| crystal | symmetry | case | method | remark | calculated band-gap energy [eV] | observed |
|---|---|---|---|---|---|---|
| rock-salt HfN | No. 225 | - | HSE03 | - | 0.00 | band gap 0 eV (a metal, no gap) |
| ordered Sr0.75Ca0.25O | No. 215 | - | HSE06 | - | 3.86 | - |
| ZnInAlS4 | No. 82 | under biaxial strain of +1.5% in the (100) plane | HSE06 | - | 3.21 | - |
| TlInPBi | No. 9 | - | LDA | - | 0.00 | - |
| Ba2CdTeO6 | No. 148 | - | LDA (VWN) | - | 1.11 | Ba2CdTeO6 (I4/m): band gap 3.3 eV (powder, diffuse reflectance) |
| GaAuBi2 | No. 160 | - | N12-SX | - | 0.00 | - |
| ordered Zr0.25Ti0.75Si | No. 8 | under uniaxial strain of +2% in the [100] direction | HSE06 | - | 0.00 | - |
| TiZr2Al | No. 139 | - | PBEsol | - | 0.00 | - |
| HgS | Pmmn | - | PBEsol | - | 0.00 | HgS (cinnabar (alpha), P3121): band gap 2.1 eV (direct) |
| GaAl3P3As | Pm | - | PBE0 | - | 2.73 | - |
| MoMn2Pt | No. 123 | - | TM | doubtful: it relaxed to a cell whose proportions differ from the given one's by over 8% | 0.00 | - |
| Ba2CdH6 | Fm-3m | on the lattice of Ba2MgH6 | HSE06 | - | 2.58 | - |
| KLiSnS2 | No. 12 | under an applied pressure of 4 GPa | r2SCAN | - | 2.23 | - |
| NbNi2 | No. 63 | under biaxial strain of +0.8% in the (001) plane | LAK | - | 0.00 | - |
| Ni2AgAl3 | No. 65 | - | optB86b-vdW | - | 0.00 | - |
| anatase-type SnO2 | I41/amd | - | HSE06 | - | 3.34 | SnO2 (phase not stated): band gap 3.5 eV (approximate value, undoped n-type) |
| KBaSb | No. 216 | - | B1WC | - | 1.84 | - |
| CsGaNH | No. 156 | - | PBEsol | - | 1.02 | - |
| TaSnS3Se | No. 156 | - | HISS+SOC | - | 0.00 | - |
| ordered Zr0.5Ti0.5Au4 | No. 83 | - | r2SCAN+rVV10 | - | 0.00 | - |
| Li3WO3F3 | No. 146 | - | GW (G0W0@PBE) | - | 7.56 | - |
| PbCd5Se6 | No. 146 | - | optPBE-vdW | - | 0.50 | - |
| NiAl2S4 | No. 12 | - | HSE12 | - | 2.84 | - |
| In3Ga2P2Sb3 | C2 | - | HISS | - | 1.30 | - |
| ordered Sn0.2Ge0.4Si0.4 | No. 160 | - | HSE06 | - | 0.51 | - |
| chalcopyrite GaP0.5As0.5 | - | - | HSE06 | - | 2.06 | GaP0.5As0.5 (alloy, F-43m): band gap 2.0 eV (300 K) |
| WNb2C3 | No. 38 | lattice parameters set to WMo2C3 values | WC | - | 0.00 | - |
| Sr2CaS3 | No. 164 | - | LDA | - | 2.26 | - |
| Ag2Al2SSe3 | No. 5 | - | HSE06 | - | 2.49 | - |
| InGaAl3As5 | Imm2 | - | r2SCAN | - | 1.48 | - |
| LuPtGe3 | No. 107 | lattice parameters set to LaPtGe3 values | PBEsol | - | 0.00 | - |
| purple plague (AuAl2) | - | - | r2SCAN-L | - | 0.00 | band gap 0 eV (a metal, no gap) |